DFT results

Within DFT-r2SCAN, MnAlN2 (I-42d) is found to have a bulk modulus B0 of 181 GPa.
Within DFT-r2SCAN, LaPd4As2 (P4_2/mnm) is found to have a bulk modulus B0 of 136 GPa.
Within DFT-r2SCAN, CsAlTh2Ti2O10 (P2_1/c) is found to have a bulk modulus B0 of 93 GPa.
Experimentally, Bi2SiO5 (monoclinic ferroelectric, Cc) has a bulk modulus of 69 GPa (300 K, high-pressure synchrotron powder XRD). orthorhombic Bi2SiO5 (Cmc2_1) was studied in DFT-r2SCAN, where its bulk modulus B0 equals 75 GPa.
TiCo3Al2 (P-3m1) was studied in DFT-r2SCAN, where its bulk modulus B0 equals 186 GPa.
Ac2SnO (P3121) was studied in DFT-r2SCAN, where its bulk modulus B0 equals 53 GPa.
Within r2SCAN+rVV10, Rb3Mg2ICl6 (I4/mmm) is found to have a bulk modulus B0 of 28 GPa.
Pt19Ag6Au5B4 (P1) was studied in DFT-r2SCAN, where its bulk modulus B0 equals 197 GPa.
Within DFT-r2SCAN, La3PdGa (Cmmm) is found to have a bulk modulus B0 of 52 GPa.
MgPdIn (F-43m) was studied in DFT-PBEsol, where its bulk modulus B0 equals 79 GPa.
Within DFT-r2SCAN, Hf2Nb4Ge3C4 (P-6m2) is found to have a bulk modulus B0 of 201 GPa.
Experiment gives Nb2Be17 (hR19, R-3m) a bulk modulus of 141 GPa. Nb2Be17 (P6_3/mmc) was studied in DFT-r2SCAN, where its bulk modulus B0 equals 143 GPa.